TiSSe, sheet, on the lattice of SnSSe by DFT-PBE (remark: doubtful) → EA 5.4 eV
Al4Hf3C6 in R-3m by DFT-PBEsol → volume 12 A^3/atom
WTiO4 in Cmmm, +0.75% uniaxial strain along [001] by DFT-PBE → D(EF) 0.651 states/eV per atom, strain energy 0.448 meV/atom, longitudinal stress in uniaxial tension (+) or compression (−) 1.918 GPa
VW4Si10 in I4/mmm, at 4 GPa by DFT (LDA) → calculated Eg 0.0 eV
BaSrTi2O6 in Amm2 by PET-OMat-S (machine-learned potential) → total-energy difference E − E(ordered Imm2) -6.095 meV/atom
Mn7Zn5B3 in Pmma by DFT-PBE → volume 11 A^3/atom
w-boron nitride in P63mc, -1% biaxial strain in the (11-20) plane by non-SCC DFTB (tight binding) → volume 6 A^3/atom [measured: unstrained BN (F-43m): volume = 5.91 Å³/atom (diffraction)]
Ta3Hf2C5 in I4/mmm by DFT-r2SCAN → density 13.72 g/cm³, average nearest-neighbor distance 2.235 Å, cell parameter a 3.205 Å, unit-cell edge length c 22.61 Å, mean distance between the hafnium site and the 6 closest atoms 2.281 Å
MnFe2PtNi8 in Pmmm by WC → average DOS within approximately ±0.4 eV of the Fermi level 0.794 states/eV per atom, spin polarisation of the electronic states near the Fermi level -35.47 %, highest spin magnetic moment among all atomic sites 3.347 Bohr magnetons
Zn4SSe2Te in P3m1 by DFT-PBE → electron effective mass 0.09 m₀
Hf3S4Se2 in P-3m1, +0.75% shear strain between [0001] and [1-100] by rev-vdW-DF2 → strain energy 0.074 meV/atom, τ_shear 0.082 GPa
MnS in R-3m by PBE+U → highest spin magnetic moment among all atomic sites 4.411 Bohr magnetons [measured: MnS (α, Fm-3m): ordered moment = 5 μB (for Mn, low temperature, neutron diffraction)]
MgGeNBi in P3m1 by MACE-MPA-0 (machine-learned potential) → softest optical mode frequency at q = 0 (negative if unstable) 99.57 cm^-1
Mn3Fe5 in Cmm2, +2.25% shear strain between [100] and [001] by MEAM (force field) → strain energy 1.665 meV/atom, τ_shear 1.986 GPa
InGaAlN3 in P3m1, -0.75% biaxial strain in the (11-20) plane by DFT-PBE → strain energy 1.749 meV/atom, average in-plane stress (σxx + σyy)/2 (tensile > 0) -3.454 GPa
MgMn2Se3 in Cmcm, +3% biaxial strain in the (001) plane by mBJ → magnetic moment 0.0 μB/atom
SnSi2O6 in C222, +4.5% biaxial strain in the (001) plane by HSE06@PBE → calculated minimum direct energy gap 5.093 eV
SrLaFe2O6 in P4/mmm by DFT-PBEsol → volume 11 A^3/atom
CuGe2SnO5 in P3m1, +0.5% biaxial strain in the (0001) plane by rev-vdW-DF2 → average DOS within approximately ±0.2 eV of the Fermi level 0.253 states/eV per atom, spin polarisation of the electronic states near the Fermi level -33.88 %, highest spin magnetic moment among all atomic sites 0.136 Bohr magnetons, strain energy 0.493 meV/atom, average in-plane stress (σxx + σyy)/2 (tensile > 0) 1.217 GPa
Sr2ZrTiO6 in P4/mmm, P4/mmm order with 67% unlike pairs by rigid-ion Morse (force field) → total-energy difference E − E(ordered Fm-3m) 9.691 meV/atom
Bi3SbTe6 in R3m, -1% biaxial strain in the (0001) plane by PBE+D3(BJ) → cell parameter a 4.310 Å, unit-cell edge length c 61.05 Å, density 7.682 g/cm³, average nearest-neighbor distance 3.074 Å, shortest Bi–X distance (X in the first shell) 3.055 Å, first-shell Bi bond distance (max.) 3.230 Å
ZrTiN2O in Cm by MACE-MPA-0 (machine-learned potential) → volume 11 A^3/atom
B2 CoFe in Pm-3m by DFT (LDA) (remark: without LO-TO splitting) → highest Γ-point phonon frequency 245 cm^-1
MoS2, sheet, +2% uniaxial strain along a shortest lattice vector, other dimensions held by DFT-HSE06 → calculated Eg 1.9 eV
WTe2, sheet by CHGNet 0.3.0 (machine-learned potential) → average in-plane Young's modulus Y2D 37.86 N/m
ScGa4Al3N8 in Pm by mBJ → electron effective mass 0.31 m₀
hcp copper, +2.4% biaxial strain in the (11-20) plane by GFN1-xTB (tight binding) → volume 14 A^3/atom [measured: unstrained Cu (Fm-3m): volume = 11.60 Å³/atom (diffraction)]
Zn2STe in R3m, +0.75% uniaxial strain along [0001] by DFT-PBE → strain energy 0.286 meV/atom, longitudinal stress in uniaxial tension (+) or compression (−) 0.678 GPa
Sc2GeSiO7 in Cm by WC → volume 12 A^3/atom
Hg4ZnS5 in I-4m2 by Stillinger-Weber (force field) (remark: without LO-TO splitting) → highest Γ-point phonon frequency 430 cm^-1
BaPbZr2O6 in P4/mmm by DFT-r2SCAN → elastic stiffness c33 324.1 GPa, elastic stiffness c44 75.83 GPa, Poisson's ratio νH in the Hill approximation 0.270, isotropic aggregate VP 6.389 km/s, shear sound speed (polycrystalline) 3.585 km/s, θD from the mean sound velocity 485.4 K
NbReB in Fmmm by SevenNet-l3i5 (machine-learned potential) → volume 13 A^3/atom